Computed values

crystal & symmetry & case & theory & remark & result & expt. \\
\hline
GaMnCu$_2$Te$_4$ & I$\bar{4}$, no. 82 & - & GGA-PBEsol & - & unit-cell edge length a 5.939 Å; unit-cell parameter c 11.99 Å; density 5.987 g cm⁻³; mean nearest-neighbour distance 2.557 Å; minimum distance from Ga to its nearest neighbors 2.638 Å; distance from gallium to the furthest atom in its first coordination sphere 2.638 Å & - \\
LaYAl$_{2}$O$_{6}$ & R32, no. 155 & -1.6% biaxial strain parallel to (0001) & GGA-PBE & - & unit-cell edge length a 5.277 Å; unit-cell parameter c 13.10 Å; density 5.956 g cm⁻³; mean nearest-neighbour distance 1.984 Å; minimum distance from Al to its nearest neighbors 1.889 Å; distance from aluminum to the furthest atom in its first coordination sphere 1.911 Å & - \\
ScNbN$_{2}$Br$_{2}$ & - & ultrathin sheet & GGA-PBEsol & - & unit-cell edge length a 3.485 Å; unit-cell edge length b 3.999 Å; mean nearest-neighbour distance 2.249 Å; vertical height h between the lowest and highest atoms 5.723 Å & - \\
GaAl$_{2}$AsSb$_{2}$ & Imm2, no. 44 & 4.5 GPa & GGA-PBEsol & - & unit-cell edge length a 4.150 Å; unit-cell edge length b 12.44 Å; unit-cell parameter c 5.853 Å; density 4.860 g cm⁻³; mean nearest-neighbour distance 2.476 Å; minimum distance from As to its nearest neighbors 2.411 Å & - \\
CdSnO$_{2}$ & P4mm, no. 99 & - & PBE+D3(BJ) & doubtful & unit-cell edge length a 3.968 Å & - \\
GeSi5N8 & Pm & +1% uniaxial strain along [010] & r²SCAN & - & unit-cell edge length a 7.645 Å; unit-cell edge length b 2.964 Å; unit-cell parameter c 7.670 Å; density 3.579 g cm⁻³; mean nearest-neighbour distance 1.738 Å; minimum distance from N to its nearest neighbors 1.713 Å & - \\
IrCuAl$_{2}$ & P6$_{3}$mc, no. 186 & uniaxially strained by -2.4% along [1-100] & GGA-PBEsol & - & unit-cell edge length a 4.084 Å; unit-cell parameter c 7.804 Å; density 8.992 g cm⁻³; mean nearest-neighbour distance 2.471 Å; minimum distance from Cu to its nearest neighbors 2.496 Å; distance from copper to the furthest atom in its first coordination sphere 2.753 Å & - \\
Sn2SiGe3 & Cm & - & r²SCAN & - & unit-cell edge length a 13.85 Å; unit-cell edge length b 4.196 Å; unit-cell parameter c 5.951 Å; density 5.132 g cm⁻³; mean nearest-neighbour distance 2.483 Å; β angle of the conventional unit cell 115.2 degrees & - \\
WPtS4 & P-6m2 & - & PBE+D3(BJ) & - & unit-cell edge length a 3.245 Å; unit-cell parameter c 11.87 Å; density 7.775 g cm⁻³; mean nearest-neighbour distance 2.421 Å; minimum distance from W to its nearest neighbors 2.428 Å; distance from tungsten to the furthest atom in its first coordination sphere 2.428 Å & - \\
In$_{2}$Al$_{3}$As$_{5}$ & I-4m2, no. 119 & - & GGA-PBEsol & - & unit-cell edge length a 4.132 Å; unit-cell parameter c 29.16 Å; density 4.572 g cm⁻³; mean nearest-neighbour distance 2.501 Å; minimum distance from Al to its nearest neighbors 2.471 Å; distance from aluminum to the furthest atom in its first coordination sphere 2.483 Å & - \\
MgZrBi$_{2}$ & R-3m, no. 166 & - & GGA-PBEsol & - & unit-cell edge length a 4.132 Å; unit-cell parameter c 21.77 Å; density 8.258 g cm⁻³; mean nearest-neighbour distance 2.993 Å; minimum distance from Mg to its nearest neighbors 3.005 Å; distance from magnesium to the furthest atom in its first coordination sphere 3.005 Å & - \\
CuGaO2 & R3m & - & GGA-PBE & - & unit-cell edge length a 3.291 Å; unit-cell parameter c 16.06 Å; density 5.465 g cm⁻³; mean nearest-neighbour distance 1.925 Å & CuGaO2 (R-3m): density 6.034 g/cm³ (X-ray) \\
AlB3N4 & Imm2 & - & r2SCAN+D3(BJ) & - & unit-cell edge length a 2.621 Å; unit-cell edge length b 27.46 Å; unit-cell parameter c 4.471 Å; density 2.383 g cm⁻³; mean nearest-neighbour distance 1.495 Å; minimum distance from B to its nearest neighbors 1.401 Å & - \\
MoN & P6$_{3}$/mmc, no. 194 & uniaxially strained by -4.5% along [0001] & GGA-PBE & - & unit-cell edge length a 2.898 Å; unit-cell parameter c 10.90 Å; density 9.213 g cm⁻³; mean nearest-neighbour distance 2.146 Å; minimum distance from N to its nearest neighbors 2.135 Å; distance from nitrogen to the furthest atom in its first coordination sphere 2.181 Å & unstrained MoN (hexagonal): density 9.18 g/cm³ (theoretical density) \\
NaBaCrO$_{3}$ & Cmce, no. 64 & - & PBE+U & - & unit-cell edge length a 5.840 Å; unit-cell edge length b 11.28 Å; unit-cell parameter c 13.09 Å & - \\
EuRe$_{2}$BSi & Cmcm, no. 63 & - & PBE+U & - & unit-cell edge length a 4.216 Å; unit-cell edge length b 10.68 Å; unit-cell parameter c 7.474 Å & - \\
ZrN & P6$_{3}$/mmc, no. 194 & uniaxially strained by +0.5% along [0001] & GGA-PBEsol & - & unit-cell edge length a 3.160 Å; unit-cell parameter c 5.464 Å; density 7.396 g cm⁻³; mean nearest-neighbour distance 2.279 Å; minimum distance from N to its nearest neighbors 2.279 Å; distance from nitrogen to the furthest atom in its first coordination sphere 2.279 Å & unstrained ZrN (fcc, Fm-3m): density 7.09 g/cm³ \\
Sb$_{2}$Co$_{2}$Ga$_{2}$O$_{9}$ & Pbam, no. 55 & - & PBE+U & - & unit-cell edge length a 7.920 Å; unit-cell edge length b 8.019 Å; unit-cell parameter c 5.857 Å & - \\
Ga$_{6}$AlP$_{2}$As$_{5}$ & R3m, no. 160 & uniaxially strained by +1% along [0001] & r²SCAN & - & unit-cell edge length a 3.958 Å; unit-cell parameter c 68.64 Å; density 4.717 g cm⁻³; mean nearest-neighbour distance 2.418 Å; minimum distance from As to its nearest neighbors 2.438 Å; distance from arsenic to the furthest atom in its first coordination sphere 2.469 Å & - \\
KTiO$_{3}$ & P4mm, no. 99 & - & GGA-PBEsol & - & unit-cell edge length a 3.631 Å; unit-cell parameter c 5.561 Å; density 3.057 g cm⁻³; mean nearest-neighbour distance 2.012 Å & - \\
Li3AlAs2Mo2O14 & P-1 & - & GGA-PBE & - & unit-cell edge length a 5.258 Å; unit-cell edge length b 5.483 Å; unit-cell parameter c 9.589 Å; density 3.992 g cm⁻³; mean nearest-neighbour distance 1.800 Å; minimum distance from Li to its nearest neighbors 2.058 Å & a = 5.213, b = 5.426, c = 9.474 Å (single crystal, 298 K, single-crystal X-ray diffraction, on the paper's own axes) \\
Zn5SSe2Te2 & Imm2 & - & r²SCAN & - & unit-cell edge length a 4.108 Å; unit-cell edge length b 4.109 Å; unit-cell parameter c 28.77 Å; density 5.280 g cm⁻³; mean nearest-neighbour distance 2.477 Å; minimum distance from Te to its nearest neighbors 2.602 Å & - \\
YIn$_{4}$N$_{5}$ & I4/m, no. 87 & - & r²SCAN & - & unit-cell edge length a 7.404 Å; unit-cell parameter c 4.776 Å; density 7.842 g cm⁻³; mean nearest-neighbour distance 2.289 Å; minimum distance from In to its nearest neighbors 2.269 Å; distance from indium to the furthest atom in its first coordination sphere 2.389 Å & - \\
Pb$_{2}$FeBiO$_{6}$ & Fm-3m, no. 225 & 2.5 GPa & GGA-PBEsol & not the ground state & unit-cell edge length a 8.087 Å; density 9.738 g cm⁻³; mean nearest-neighbour distance 2.087 Å; minimum distance from Bi to its nearest neighbors 2.193 Å; distance from bismuth to the furthest atom in its first coordination sphere 2.193 Å; volume change -1.828 % & - \\
Ge$_{5}$Si$_{2}$C & P3m1, no. 156 & +1% biaxial strain parallel to (0001) & DFT-LDA & - & unit-cell edge length a 3.793 Å; unit-cell parameter c 12.31 Å; density 4.670 g cm⁻³; mean nearest-neighbour distance 2.226 Å; minimum distance from Ge to its nearest neighbors 2.263 Å; distance from germanium to the furthest atom in its first coordination sphere 2.444 Å & - \\
AuInAl & F-43m, no. 216 & - & GGA-PBE & - & unit-cell edge length a 6.367 Å; density 8.717 g cm⁻³; mean nearest-neighbour distance 2.757 Å & - \\
GaAl$_{3}$N$_{4}$ & P3m1, no. 156 & -0.5% biaxial strain parallel to (0001) & GGA-PBEsol & - & unit-cell edge length a 3.114 Å; unit-cell parameter c 10.11 Å; density 4.043 g cm⁻³; mean nearest-neighbour distance 1.897 Å; minimum distance from Al to its nearest neighbors 1.891 Å; distance from aluminum to the furthest atom in its first coordination sphere 1.900 Å & - \\
CdMnSe$_{2}$ & R-3m, no. 166 & +1.2% biaxial strain parallel to (0001) & GGA-PBEsol & - & unit-cell edge length a 3.909 Å; unit-cell parameter c 18.95 Å; density 6.464 g cm⁻³; mean nearest-neighbour distance 2.721 Å; minimum distance from Cd to its nearest neighbors 2.825 Å; distance from cadmium to the furthest atom in its first coordination sphere 2.825 Å & - \\
BaPbSn$_{2}$O$_{6}$ & Amm2, no. 38 & +0.8% biaxial strain parallel to (001) & GGA-PBE & - & unit-cell edge length a 8.380 Å; unit-cell edge length b 5.926 Å; unit-cell parameter c 5.889 Å; density 7.699 g cm⁻³; mean nearest-neighbour distance 2.192 Å; minimum distance from Pb to its nearest neighbors 2.420 Å & - \\
SnZnTe$_{2}$ & I4/mcm, no. 140 & - & DFT-LDA & - & unit-cell edge length a 7.496 Å; unit-cell parameter c 7.214 Å; density 7.198 g cm⁻³; mean nearest-neighbour distance 3.013 Å & - \\
Hf$_{2}$TiN$_{3}$ & I4/mmm, no. 139 & - & GGA-PBE & - & unit-cell edge length a 3.151 Å; unit-cell parameter c 13.44 Å; density 11.12 g cm⁻³; mean nearest-neighbour distance 2.186 Å; minimum distance from Hf to its nearest neighbors 2.142 Å; distance from hafnium to the furthest atom in its first coordination sphere 2.327 Å & - \\
PdCoOS & R3m & +1.2% uniaxial strain along [0001] & GGA-PBEsol & - & unit-cell edge length a 3.003 Å; unit-cell parameter c 19.30 Å; density 7.054 g cm⁻³; mean nearest-neighbour distance 2.025 Å; minimum distance from O to its nearest neighbors 1.994 Å; distance from oxygen to the furthest atom in its first coordination sphere 2.006 Å & - \\